When InAl2Sb3 in P1, no. 1 (+4.5% uniaxial strain along [001]) is calculated with PBE (remark: doubtful: it relaxed to a cell whose proportions differ from the given one's by over 8%), the hole mass (harmonic mean over directions) is 0.056 m_e, the energy relative to the unstrained cell is 13.26 meV/atom and the uniaxial stress, positive in tension is 2.922 GPa.
We ran r2SCAN on LuScTa2O8 in Cm, no. 8 (-2% uniaxial strain along [100]) and found that its energy relative to the unstrained cell is 3.773 meV/atom and its uniaxial stress, positive in tension is -3.976 GPa.
When Na2Ti2Sb2O in I4/mmm, no. 139 is calculated with PBE, the density of states within about 0.2 eV of the Fermi level is 0.534 states/eV per atom, the spin polarisation near the Fermi level is -15.19 % and the largest spin moment on one atom is 0.135 μB.
When cubic barium metatitanate (at 2 GPa) is calculated with PBE, the volume is 13.0 Å³/atom. In experiments on BaTiO3 (Pm-3m) at ambient pressure, the volume is 12.89 Å³/atom (diffraction).
We ran PW91 on TaSbO5 in Pm, no. 6 and found that its volume is 14.1 Å³/atom.
We ran WC on Ag2CuIn3Sn2 in Pm, no. 6 and found that its density of states within about 0.2 eV of the Fermi level is 0.379 states/eV per atom.
We ran rigid-ion Morse (force field) on Al2O3 (aluminum(III) oxide) in R3m, no. 160 (-2% biaxial strain in the (0001) plane) (remark: without LO-TO splitting) and found that its highest zone-center phonon is 896 cm-1. Measurements on unstrained Al2O3 (corundum, R-3c) find a highest zone-centre phonon of 751 cm⁻¹ (ceramic, Raman backscattering).
When PbSnO3 (lead metastannate) in P4mm, no. 99 is calculated with LDA, the calculated band gap is 1.13 eV. In the lab, PbSnO3 (Fd-3m) shows a band gap of 2.8 eV (powder, UV-vis diffuse reflectance).
When Be2Hf2AlSb in P-6m2, no. 187 (+0.8% biaxial strain in the (0001) plane) is calculated with LDA, the volume is 15.8 Å³/atom.
When SnCu3O4 in P2/m, no. 10 (at 1.5 GPa) is calculated with HSE06, the largest spin moment on one atom is 0.740 μB.
We ran PBE on Au2GaSb in Pmn21 and found that its density of states within about 0.2 eV of the Fermi level is 0.383 states/eV per atom.
We ran MACE-MPA-0+D3(BJ) (machine-learned potential) on LuTaO4 (lutetium orthotantalate) in Imm2, no. 44 and found that its volume is 12.9 Å³/atom. In experiments on LuTaO4 (P2/c), the volume is 11.92 Å³/atom (diffraction).
When bcc elemental iron (+2.4% uniaxial strain along [001], other dimensions held) is calculated with PBEsol (remark: doubtful), the energy relative to the unstrained cell is 6.275 meV/atom and the uniaxial stress, positive in tension is 7.455 GPa.
We ran r2SCAN on MnFe2Co in Imm2, no. 44 and found that its magnetic moment is 2.57 μB/atom.
We ran mBJ on GeSi2N4 in Cc, no. 9 (+1.6% uniaxial strain along [100], other dimensions held) and found that its calculated band gap is 4.26 eV.
When Ba2SnTiO6 in P4/mmm, no. 123 (at 3 GPa) is calculated with PBEsol+U, the volume is 13.3 Å³/atom.